* cubic tungstic oxide: PET-OMAD-S (machine-learned potential) total energy with respect to the P21/c structure 21.46 meV per atom
* Ca3 Ni1 Re1 Se7 (I4mm): DFT-PBEsol atomic volume 22.7 Å^3/atom
* Cu1 Na1 Te2 Zn1 (P-4m2): PET-OMat-S (machine-learned potential) atomic volume 26.3 Å^3/atom
* omega-titanium, -0.5% uniaxial strain along [11-20]: GFN1-xTB (tight binding) E_strain 0.103 meV per atom, σ (uniaxial, tension positive) -0.825 GPa
* Ge4 Ni1 Pd1 Pt2 (Pm), at 6 GPa: DFT-PBEsol DOS within ~0.2 eV of EF 0.295 states/eV per atom
* willemite-II trisilicon tetranitride: GLLB-SC (remark: doubtful) hole conductivity effective mass (directional harmonic mean) 1.690 mₑ
* Ni7 Sn9 Sr4 (P-4m2): DFT-PBE largest atomic spin magnetic moment 0.000 μB
* fluorite-type stannic oxide (Fm-3m): hybrid DFT (HSE06) computed energy band gap 1.61 eV [experiment: SnO2 (phase not stated): band gap = 3.6 eV (bulk, approximate)]
* C2 N3 Ta1 Ti4 (R3m): DFT (LDA) atomic volume 9.6 Å^3/atom
* Hf1 Pt1 S2 Se2 (P3m1), -1% uniaxial strain along [1-100]: PBE+D3(BJ) (remark: doubtful: the gap is so narrow that the bands may be inverted) hole conductivity effective mass (directional harmonic mean) 0.995 mₑ
* Cl1 N2 Sc1 V2 (P-6m2): optB88-vdW DOS within ~0.2 eV of EF 0.752 states/eV per atom
* copper(II) tungstate (P-1), +3% biaxial strain in the (010) plane: hybrid DFT (HSE06) largest atomic spin magnetic moment 0.760 μB [experiment: unstrained CuWO4 (triclinic cuproscheelite, P-1): ordered moment = 0.67 μB (for Cu)]
* Br1 Cr1 Mg1 P1 (Pmm2), +4.5% shear strain between [010] and [001]: DFT (LDA) DOS within ~0.2 eV of EF 0.374 states/eV per atom, average Fermi velocity 3.018 10⁵ m/s, electron spin polarization in an energy window around EF 99.73 %, largest atomic spin magnetic moment 3.593 μB, E_strain 2.055 meV per atom, τ 0.630 GPa
* CdI2-type ferrous bromide: DFT (r2SCAN) DOS within ~0.4 eV of EF 0.709 states/eV per atom, largest atomic spin magnetic moment 3.485 μB [experiment: ordered moment = 4.4 μB (CdI2-type, for Fe)]
* Ge1 Mg1 O2 (P3m1): PET-OMat-S (machine-learned potential) (remark: without LO-TO splitting) maximum zone-center phonon frequency (no LO-TO splitting) 629 cm-1
* trigonal elemental selenium, -2.4% biaxial strain in the (0001) plane: optB88-vdW atomic volume 26.0 Å^3/atom [experiment: unstrained Se (P3221): volume = 27.10 Å³/atom (diffraction)]